PBEsol gives CCdNb2 (No. 194) an electrical resistivity at 300 K of 43.5 uOhm cm.
PBEsol gives CsRbTe (P4/nmm) (+1.5% biaxial strain in the (001) plane) a lowest zone-center optical phonon frequency (negative if imaginary) of 39.64 cm-1, an orientationally averaged electronic relative permittivity ε_r,∞ of 3.582, a mean long-wavelength refractive index of 1.893 and a n_e − n_o of -0.004.
HSE06 gives ScLiZnAl (F-43m) a mean density of states in a window of roughly ±0.2 eV centred on E_F of 0.305 states/eV per atom, an average v_F of 7.321 10⁵ m/s, a G_VRH of 49.61 GPa, a Young's modulus (Voigt–Reuss–Hill average) of 120.7 GPa, a C11 of 113.4 GPa and a C12 of 49.48 GPa.
PET-OMAD-S (machine-learned potential) predicts that Br2Cl4Cs2Hf (No. 139) (remark: without LO-TO splitting) has a highest phonon wavenumber at q = 0 (without LO–TO splitting) of 303 cm-1.
r²SCAN+SOC predicts that MoN2W (No. 187) has a mean density of states in a window of roughly ±0.2 eV centred on E_F of 0.651 states/eV per atom and an average v_F of 4.692 10⁵ m/s.
SevenNet-0 (machine-learned potential) gives BMg2N3Zn (No. 194) a G_VRH of 40.30 GPa, a Young's modulus (Voigt–Reuss–Hill average) of 107.3 GPa, a C11 of 165.2 GPa, a C12 of 88.07 GPa, a C13 of 61.25 GPa and a C33 of 205.4 GPa.
r²SCAN+rVV10 predicts that CdI2-type S2Si (sheared by +3.6% between the [11-20] and [0001] axes) has an average nearest-neighbor distance of 2.301 Å, a shortest S–neighbor distance in the first coordination shell of 2.301 Å and a d_max from S to its first coordination shell of 2.307 Å.
PBEsol on HSE06 bands + SOC gives TiSi2C3 (P3m1) (-2% uniaxial strain along [0001]) an orientation-averaged mobility of holes at 300 K of 136.7 cm2/V·s, a 300 K mobility of holes in the loading direction of 134.3 cm2/V·s and a μ_p (⊥ stress, avg., 300 K) of 137.9 cm2/V·s.
PET-OMAD-S (machine-learned potential) predicts that MgZn2O3 (P3m1) has a C44 of 35.06 GPa, a Poisson's ratio (Hill) of 0.359, a longitudinal wave speed c_L in a polycrystal of 6.312 km/s, a polycrystalline transverse sound velocity of 2.957 km/s and a θ_D from elastic constants of 434.8 K.
r2SCAN gives In2N4ScY (No. 166) (P = 10 GPa) a theoretical E_g^dir of 2.742 eV.
PET-OMAD-S (machine-learned potential) gives SrCa2As2 (P-3m1) a C44 of 31.37 GPa, a Poisson's ratio (Hill) of 0.265, a longitudinal wave speed c_L in a polycrystal of 4.309 km/s, a polycrystalline transverse sound velocity of 2.437 km/s and a θ_D from elastic constants of 260.8 K.
Measurements on AgMgSb (F-43m) find a linear thermal expansion coefficient of 21 10⁻⁶/K (300 to 693 K, high-temperature powder X-ray diffraction). PBEsol predicts that AgMgSb (No. 216) (remark: doubtful: differences from other cells or methods may come from unequal k-meshes, smearings or other settings) has an average linear thermal expansion coefficient at 300 K of 16.16 ppm/°C and a Grüneisen coefficient at a temperature of 300 K of 1.843.
AM05 predicts that Al5Ga2Sb7 (No. 160) has a theoretical E_g^dir of 0.714 eV.
r2SCAN gives CuPtSrZn (No. 160) (under uniaxial strain of +0.8% in the [1-100] direction) a lowest zone-center optical phonon frequency (negative if imaginary) of 67.49 cm-1.
r2SCAN gives stannite Cu2SiTe4Zn (No. 121) a lowest zone-center optical phonon frequency (negative if imaginary) of 57.12 cm-1, a lattice thermal conductivity (κ_xx + κ_yy + κ_zz)/3 at 300 K of 9.030 W m-1 K-1, a κ_ph(300 K) perpendicular to the c axis of 9.561 W m-1 K-1, a lattice thermal conductivity in the c direction at 300 K of 7.967 W m-1 K-1 and a directionally averaged lattice thermal conductivity at 300 K without isotope scattering of 9.297 W m-1 K-1.
HSE06 gives rutile MoO2 (P42/mnm) (+3.6% shear strain between [110] and [001]) a theoretical bandgap of 0.00 eV.